Simulation summary

crystal & space group & case & theory & remark & result & measured \\
\hline
ZnNi & - & thin (110)-oriented layer, roughly 8 Å in thickness, outermost Zn sites occupied by Hg & GGA-PBE & - & E_vac − EF 4.54 eV & - \\
Be2Cd2HgTe5 & Cm & As substituting for Te (next to 1 Cd and 3 Hg), 1 in 15 & vdW-DF2 & doubtful: the moment doesn't fit the electron count, so bands are partly filled on this k-mesh & calculated maximum bandgap in the neighbourhood of the Fermi energy 0.635 eV; calculated energy gap between occupied and unoccupied states 0.000 eV & - \\
AlNiCoTi & P4mm, tetragonal & - & GGA-PBEsol & - & heat of formation -0.54 eV atom⁻¹ & - \\
NaKH2S2 & Pm, monoclinic & - & mBJ & - & directionally averaged hole effective mass (harmonic mean) 1.596 m0 & - \\
Li5Al4 & P-3m1 & (11-20) surface, 8.9 Å film & PBE+D3(BJ) & - & E_vac − EF 3.91 eV & - \\
Pd5Ti3 & P4/mmm, tetragonal & In-for-Pd substitution (In_Pd) (next to 5 Pd and 5 Ti), 1 out of 20 & PET-OMAD-S (machine-learned potential) & - & ΔE_sub 0.36 eV & - \\
wurtzite GaSb & P63mc & (10-10) surface, 7.6 Å film & r²SCAN & - & VBM depth below vacuum 4.75 eV & GaSb (F-43m): ionisation energy 4.91 eV \\
orthorhombic NiSi & Pnma, orthorhombic & - & GGA-PBE & - & atomic volume 12.2 Å³ per atom & volume 12.10 Å³/atom (diffraction) \\